DFT results

Crystal	Symmetry	Method	Result	measured
Sn$_2$TiGeO$_8$	Cmm2	r2SCAN meta-GGA	density ρ 6.111 g/cm3; ⟨d$_{NN}$⟩ 1.946 Å; a-axis length 6.556 Å; b-axis length 6.558 Å; lattice parameter c 6.142 Å; average nearest-neighbor distance at the 6-coordinate Ti site 1.971 Å	-
chalcopyrite GaCuS$_2$	I$\bar{4}$2d	DFT (PBE)	density ρ 4.270 g/cm3; ⟨d$_{NN}$⟩ 2.316 Å; a-axis length 5.373 Å; lattice parameter c 10.63 Å; average nearest-neighbor distance at the 4-coordinate Ga site 2.323 Å	density 4.4 g/cm³ (gallite, calculated from crystal cell), a = 5.356, c = 10.483 Å
NbNBr	P$\bar{3}$m1	PBE+D3(BJ)	density ρ 5.993 g/cm3; ⟨d$_{NN}$⟩ 2.328 Å; a-axis length 3.217 Å; lattice parameter c 23.11 Å; mean distance between the Nb site and its first-shell neighbors 2.262 Å	-
Ni$_2$LuSi$_2$	I4/mmm	r2SCAN meta-GGA	density ρ 8.102 g/cm3; ⟨d$_{NN}$⟩ 2.417 Å; a-axis length 3.893 Å; lattice parameter c 9.426 Å; average nearest-neighbor distance at the 4-coordinate Ni site 2.272 Å	-
PbHgCu$_2$Te$_4$	I$\bar{4}$2m	r2SCAN meta-GGA	density ρ 6.965 g/cm3; ⟨d$_{NN}$⟩ 2.658 Å; a-axis length 6.297 Å; lattice parameter c 12.57 Å; average nearest-neighbor distance at the 4-coordinate Pb site 2.927 Å	-
ordered Ru$_2$Si$_{0.25}$Ge$_{0.75}$	P$\bar{6}$m2	DFT (PBE)	density ρ 10.36 g/cm3; ⟨d$_{NN}$⟩ 2.521 Å; a-axis length 4.282 Å; lattice parameter c 10.64 Å; mean distance between the Ru site and its first-shell neighbors 2.745 Å	-
BiAg$_2$PS$_4$	C2/m	DFT (PBEsol)	density ρ 6.381 g/cm3; ⟨d$_{NN}$⟩ 2.597 Å; a-axis length 12.27 Å; b-axis length 3.780 Å; lattice parameter c 6.663 Å; β (conventional cell) 100.4 degrees	-
Zr$_2$AlNaO$_6$	P4/mmm	DFT (PBEsol)	density ρ 4.137 g/cm3; ⟨d$_{NN}$⟩ 2.161 Å; a-axis length 4.028 Å; lattice parameter c 8.125 Å; average nearest-neighbor distance at the 12-coordinate Al site 2.653 Å	-
Cr$_2$AgK$_3$O$_8$	P$\bar{3}$m1	DFT (PBEsol)	density ρ 3.483 g/cm3; ⟨d$_{NN}$⟩ 1.917 Å; a-axis length 5.791 Å; lattice parameter c 7.503 Å; average nearest-neighbor distance at the 6-coordinate Ag site 2.337 Å	-
pyrochlore Ta$_2$Cd$_2$O$_7$	-	DFT (PBE)	density ρ 7.985 g/cm3; ⟨d$_{NN}$⟩ 2.065 Å; a-axis length 10.52 Å; average nearest-neighbor distance at the 2-coordinate Cd site 2.276 Å	a = 10.376 Å (cubic, romeite type)
In$_2$CaSe$_4$	I$\bar{4}$2m	DFT (PBE)	density ρ 4.220 g/cm3; ⟨d$_{NN}$⟩ 2.666 Å; a-axis length 5.863 Å; lattice parameter c 13.41 Å; average nearest-neighbor distance at the 4-coordinate Ca site 2.868 Å	-
Zn2STe	P3m1	DFT (PBE)	density ρ 4.878 g/cm3; ⟨d$_{NN}$⟩ 2.442 Å; a-axis length 4.111 Å; lattice parameter c 6.755 Å; average nearest-neighbor distance at the 4-coordinate Zn site 2.528 Å	-
AlB5As6	P-62m	PBE+D3(BJ)	density ρ 3.969 g/cm3; ⟨d$_{NN}$⟩ 1.994 Å; a-axis length 6.059 Å; lattice parameter c 6.982 Å; mean distance between the As site and its first-shell neighbors 1.976 Å	-
MnInO$_3$	Pnma	DFT (PBEsol)	density ρ 6.793 g/cm3; ⟨d$_{NN}$⟩ 2.014 Å; a-axis length 5.362 Å; b-axis length 7.709 Å; lattice parameter c 5.152 Å; average nearest-neighbor distance at the 6-coordinate Mn site 1.997 Å	-
HfS$_2$	P2$_1$/c	DFT (PBEsol)	density ρ 6.889 g/cm3; ⟨d$_{NN}$⟩ 2.514 Å; a-axis length 5.989 Å; b-axis length 6.314 Å; lattice parameter c 6.261 Å; β (conventional cell) 98.85 degrees	HfS2 (P-3m1): density 6.03 g/cm³
ReTaS$_2$Se$_2$	P$\bar{6}$m2	PBE+D3(BJ)	density ρ 8.447 g/cm3; ⟨d$_{NN}$⟩ 2.490 Å; a-axis length 3.332 Å; lattice parameter c 12.05 Å; average nearest-neighbor distance at the 6-coordinate Ta site 2.576 Å	-